First-principles data

With PBEsol+DMFT, we obtain for Sr2CoGe in R3m a maximum long-time d-shell magnetic moment in the paramagnetic phase of 0.323 μ_B, a largest instantaneous d-shell magnetic moment of 1.412 μ_B and a quasiparticle mass enhancement of 1.308.
Calculations on HgZn4S2Te3 in Cm (-0.75% biaxial strain in the (001) plane) with GGA-PBEsol yield a conduction-band effective mass of 0.08 mₑ.
With OFR2, we obtain for Nb4CrCuB4 in P4/m an average DOS within approximately ±0.2 eV of the Fermi level of 0.242 states/eV per atom.
Calculations on MgScRhPt in P42/mmc with GGA-PBEsol yield a cell volume per atom of 15.7 Å^3/atom.
With HSE, we obtain for Ti5MoRu4 in P4/mmm ([001]–[110] shear strain: +1.5%) a theoretical Eg of 0.00 eV.
With GGA-PBEsol, we obtain for HfZr2Ni4As4 in Pm a cell volume per atom of 15.7 Å^3/atom.
With HSEsol, we obtain for Nb2C in P-3m1 an average DOS within approximately ±0.2 eV of the Fermi level of 0.225 states/eV per atom and an average Fermi velocity of 3.875 10⁵ m/s.
With rVV10, we obtain for C14H4Br10 in P-1 (at 3 GPa) a conduction-band effective mass of 0.60 mₑ.
In the lab, C4H12F4O2S2Sn2 (P-1) shows a = 5.672, b = 7.76, c = 7.88 Å (single crystal, 100 K, single-crystal X-ray diffraction, on the paper's own axes). Calculations on C4H12F4O2S2Sn2 in P-1 with r2SCAN+D3(BJ) (remark: doubtful: two programs disagree under rVV10) yield a lattice constant b of 7.728 Å.
With rev-vdW-DF2, we obtain for ordered Ga2Se2Te0.5S0.5 in C2/m (constrained to the Sb4Se4TeS lattice) a theoretical Eg of 0.00 eV.
With r²SCAN, we obtain for HfSiO4 in P-4m2 (remark: doubtful) a hole effective mass (harmonic mean over directions) of 3.325 mₑ.
With GGA-PBEsol, we obtain for Ti5CoZn4 in P4/mmm a formation energy of -0.24 eV atom⁻¹.
With GGA-PBEsol, we obtain for LuAlB2O6 in R-3 a cell length a of 4.681 Å, a cell length c of 14.99 Å, a density ρ of 5.594 g/cm³ and an average nearest-neighbor distance of 1.522 Å.
Calculations on Rb2Li2HfTe4 in C2/m with HSE yield a theoretical lowest direct band-gap energy E_dir of 1.150 eV.
Calculations on Fe3Co2Ni7 in C2 with mBEEF yield a net magnetization of 1.45 Bohr magnetons per atom.
Calculations on In2Au4BiSb in Amm2 (+1.6% uniaxial strain along [010]) with r²SCAN yield an average DOS within approximately ±0.4 eV of the Fermi level of 0.375 states/eV per atom and a stress along the uniaxial loading direction (positive for tension) of 0.167 GPa.